Formula & Symmetry & System & Functional & Result & expt. \\
\hline
ordered AlP$_{0.5}$As$_{0.5}$ & R3m & shear strain of +3.6% between the [0001] and [1$\bar{1}$00] directions & DFT-PBEsol & lowest optical phonon at the zone centre (negative if imaginary) 83.29 cm⁻¹; mean electronic relative permittivity 8.928 & - \\
LaNdO$_{3}$ & P3m1 & - & SevenNet-0+D3(BJ) (machine-learned potential) & lowest optical phonon at the zone centre (negative if imaginary) 95.21 cm⁻¹ & - \\
ordered Cu$_{3}$Al$_{0.5}$Ga$_{0.5}$ & Pmm2 & - & PET-OMAD-S (machine-learned potential) & lowest optical phonon at the zone centre (negative if imaginary) 107.8 cm⁻¹ & - \\
Ta$_{3}$Mo$_{3}$C$_{4}$Si$_{2}$ & P$\bar{3}$m1 & - & SevenNet-l3i5 (machine-learned potential) & lowest optical phonon at the zone centre (negative if imaginary) 16.62 cm⁻¹ & - \\
LaGaIn$_{2}$O$_{6}$ & R3 & - & MACE-MPA-0+D3(BJ) (machine-learned potential) & lowest optical phonon at the zone centre (negative if imaginary) 114.2 cm⁻¹ & - \\
silicon(IV) selenide (SiSe$_{2}$) & I$\bar{4}$2d & - & DFT-PBE & lowest optical phonon at the zone centre (negative if imaginary) 63.65 cm⁻¹ & - \\
NbIrAl$_{2}$ & I$\bar{4}$m2 & - & PET-OMat-S (machine-learned potential) & lowest optical phonon at the zone centre (negative if imaginary) 125.1 cm⁻¹ & - \\
ordered Ge$_{0.75}$Si$_{0.25}$ & P$\bar{6}$m2 & - & DFT (LDA) & lowest optical phonon at the zone centre (negative if imaginary) 53.01 cm⁻¹ & - \\
Hg$_{2}$ZnSTe$_{2}$ & P3m1 & - & MACE-MPA-0+D3(BJ) (machine-learned potential) & lowest optical phonon at the zone centre (negative if imaginary) 14.68 cm⁻¹ & - \\
ordered Si$_{0.5}$Ge$_{0.25}$Sn$_{0.25}$ & P$\bar{4}$m2 & - & DFT-PBEsol & lowest optical phonon at the zone centre (negative if imaginary) 71.28 cm⁻¹ & - \\
cesium hexabromostannate(IV) (Cs$_{2}$SnBr$_{6}$) & Fm$\bar{3}$m & - & DFT (LDA) & lowest optical phonon at the zone centre (negative if imaginary) 41.74 cm⁻¹ & - \\
TaSiC2 & P3m1 & - & PET-OMAD-S (machine-learned potential) & lowest optical phonon at the zone centre (negative if imaginary) 47.62 cm⁻¹ & - \\
Ga$_{2}$AlN$_{3}$ & Imm2 & -1% axial strain in the [010] direction & DFT-PBEsol & lowest optical phonon at the zone centre (negative if imaginary) 172.0 cm⁻¹; mean electronic relative permittivity 5.421; long-wavelength refractive index (mean over directions) 2.328 & - \\
rocksalt zirconium(III) nitride & - & +1.2% equibiaxial strain in (001) & DFT-r2SCAN & lowest optical phonon at the zone centre (negative if imaginary) 455.1 cm⁻¹ & - \\
Ni$_{4}$In & P$\bar{6}$m2 & - & PET-OMat-S (machine-learned potential) & lowest optical phonon at the zone centre (negative if imaginary) 42.11 cm⁻¹ & - \\
orthorhombic barium metatitanate & - & +1.5% equibiaxial strain in (010) & DFT-PBEsol & lowest optical phonon at the zone centre (negative if imaginary) -169.8 cm⁻¹; mean electronic relative permittivity 5.993; long-wavelength refractive index (mean over directions) 2.448 & unstrained BaTiO3 (P4mm): electronic permittivity = 5.8 (from n squared); unstrained BaTiO3 (orthorhombic, Amm2): refractive index = 2.395 (at 589 nm, least principal value) \\
NbWS$_{4}$ & P$\bar{6}$m2 & - & vdW-DF2 & lowest optical phonon at the zone centre (negative if imaginary) 14.90 cm⁻¹ & - \\
beta-Si3N4 & P63/m & - & DFT-PBE & lowest optical phonon at the zone centre (negative if imaginary) 176.8 cm⁻¹; mean electronic relative permittivity 4.267; long-wavelength refractive index (mean over directions) 2.066; birefringence (extraordinary less ordinary index) 0.020 & electronic permittivity = 4, refractive index = 2.05 (β, at 589 nm, least principal value) \\
Mo$_{2}$Ru$_{3}$Co & Cm & - & SevenNet-l3i5 (machine-learned potential) & lowest optical phonon at the zone centre (negative if imaginary) 72.34 cm⁻¹ & - \\
Pb$_{2}$ZnBr$_{6}$ & I4/mmm & - & rVV10 & lowest optical phonon at the zone centre (negative if imaginary) -51.46 cm⁻¹ & - \\
Al$_{3}$Sb$_{2}$As & P3m1 & - & PET-MAD-S 1.6 (machine-learned potential) & lowest optical phonon at the zone centre (negative if imaginary) 48.84 cm⁻¹ & - \\
HfSi$_{4}$C$_{5}$ & P3m1 & - & PET-OMAD-S (machine-learned potential) & lowest optical phonon at the zone centre (negative if imaginary) 40.04 cm⁻¹ & - \\
NbZr$_{3}$O$_{8}$ & Pmm2 & - & SevenNet-l3i5 (machine-learned potential) & lowest optical phonon at the zone centre (negative if imaginary) 69.97 cm⁻¹ & - \\
Ba$_{2}$TiRuO$_{6}$ & Fm$\bar{3}$m & - & DFT-PBEsol & lowest optical phonon at the zone centre (negative if imaginary) 128.3 cm⁻¹ & - \\